- MnP-type ZrTe (Pnma): DFT (PBE) atomic volume 24.8 A^3/atom [experiment: volume = 24.20 Å³/atom (293 K, diffraction)]
- hafnium titanium sulfide Hf2TiS6 (C2/m), isolated sheet, thickness 1 layer: DFT (PBE) hole conductivity effective mass (directional harmonic mean) 0.221 mₑ
- MnCo2O6 (C2/m): PBE+D3(BJ) total magnetic moment per atom 0.46 μB/atom
- indium gallium nitride InGaN2 (P-4m2), tin dopant on a gallium site (Sn(Ga)), 1/8 substitution: DFT (PBEsol) unit-cell edge length a 3.362 Å, length of lattice vector c 4.827 Å, mean dopant–neighbour distance over the 4 closest atoms 2.095 Å, relative change in mean atomic volume 2.537 %
- Zn2PI (R3m), sheet, 3 layers: PBE+D3(BJ) (remark: doubtful) ionisation energy 4.43 eV
- WTiC2 (R-3m), (11-20) surface, 4.6 Å film: DFT (PBE) theoretical electronic band gap 0.00 eV
- GePt2Si (P2_1/m), (010) surface plane, d_slab = 3.7 Å: DFT (PBEsol) mean NN distance 2.438 Å, distance between the top and bottom atomic planes of the slab 2.971 Å, shortest interatomic distance 2.406 Å
- cadmium zinc telluride Cd4ZnTe5 (Imm2), (100) surface plane, d_slab = 9.2 Å: DFT (r2SCAN) electron affinity (EA) 3.72 eV
- O4PV (I-4), (100) surface plane, d_slab = 10.5 Å: DFT (PBE) electron affinity (EA) 6.14 eV
- alpha-F3Ga, sulfur dopant on a fluorine site (S(F)), x_S = 4.17%: DFT (PBE) total spin moment per cell 1 μB, maximum local spin moment 0.926 μB
- GeO8Si2Sn (Pm), neutral vacant silicon site (Va(Si)) (site 2 of 2), 48-atom supercell, referenced to the pure elements: DFT (PBEsol) E_f 13.86 eV
- diamond-cubic Ge (Fd-3m), neutral single vacancy (Va(Ge)), supercell of 32 atoms: DFT (PBE) average outward breathing displacement of the defect's nearest neighbours -0.209 Å, max. displacement of host atoms 0.209 Å